Bi<sub>4</sub>TeS<sub>5</sub>, 2D form by PBE → electron affinity 5.28 eV
HgZnSeTe [R3m], (11-20) surface, 4.3 Å film by PBE+D3 → electron affinity 3.75 eV
BiSbTe3 [R3m], sheet, 3 layers by PBE+D3(BJ) (remark: doubtful) → electron affinity 4.33 eV
In4As3Sb [P3m1], (11-20) surface, 6.7 Å film by PBE+D3(BJ) → electron affinity 4.01 eV
PbSiC<sub>2</sub> [R3m], (11-20) slab, 3.4 Å thick film by PBEsol+D3(BJ) → electron affinity 4.31 eV
ZrSe<sub>2</sub> [P6<sub>3</sub>/mmc], 2D form, 2-layer slab by PBE → electron affinity 5.64 eV [observed: ZrSe2 (P-3m1): electron affinity = 5.02 eV ((001) face, photoemission threshold minus known band gap)]
ZnTiO2Cl2 [Pmm2], sheet, 3 layers by LDA+U (remark: doubtful) → electron affinity 4.99 eV
4H-SnS2 [P63mc], sheet, 5 layers by HSE06@PBE (remark: doubtful) → electron affinity 5.14 eV [observed: SnS2 (P-3m1): electron affinity = 4.16 eV (single crystal, 300 K, slight surface contamination, possible band bending, XPS and IPES)]
W<sub>2</sub>SSe<sub>3</sub> [Pmn2<sub>1</sub>], 2D form, thickness 1 layer by r²SCAN+rVV10 (remark: doubtful) → electron affinity 3.88 eV
FO2RbS [P21/m], (001) face, 20.4 Å thick film by r²SCAN+rVV10 → electron affinity 2.12 eV
In<sub>2</sub>S<sub>2</sub>Se [C2], (100) slab, 9.9 Å thick film by PBE → electron affinity 5.00 eV
GeSiO<sub>4</sub> [Cmmm], (100) slab, 12.3 Å thick film by PBEsol → electron affinity 5.66 eV
WSSe [R3m], 2D form, 3-layer slab by HSE06@PBE (remark: doubtful) → electron affinity 4.82 eV
GeSb<sub>2</sub>S<sub>2</sub>Te<sub>2</sub> [R3m], 2D form, thickness 1 layer by rev-vdW-DF2 (remark: doubtful) → electron affinity 3.99 eV
Ga2AlPAs2 [Cm], (010) surface, 4.0 Å film by PBEsol+D3(BJ) → electron affinity 3.73 eV
wurtzite MgSe [P6<sub>3</sub>mc], (10-10) slab, 18.3 Å thick film by PBEsol → electron affinity 3.73 eV
BiSbSe<sub>3</sub> [R3m], 2D form, 3-layer slab by PBE+D3 (remark: doubtful) → electron affinity 5.09 eV
NaBiCl4 [C2/m], sheet, 2 layers by HSEsol → electron affinity 4.67 eV
MgTe, thin (001)-oriented layer, ~12 Å thick by PBE → electron affinity 4.30 eV
hexagonal LaCl<sub>3</sub>, (0001) slab, 8.7 Å thick film by PW91 → electron affinity 3.37 eV
orthorhombic GeS [Pnma], 2D form, thickness 1 layer by PBE0@PBE → electron affinity 2.72 eV [observed: GeS (Pnma): electron affinity = 4.11 eV (photoemission ionisation energy minus band gap)]
Al<sub>2</sub>GaN<sub>3</sub> [P-3m1], (11-20) slab, 8.7 Å thick film by r2SCAN → electron affinity 3.96 eV
wulfenite (MoPbO<sub>4</sub>) [I4<sub>1</sub>/a], (001) slab, 6.2 Å thick film by PBE → electron affinity 4.08 eV
In2AlSb3 [I-4m2], (100) surface, 6.9 Å film by r2SCAN → electron affinity 4.53 eV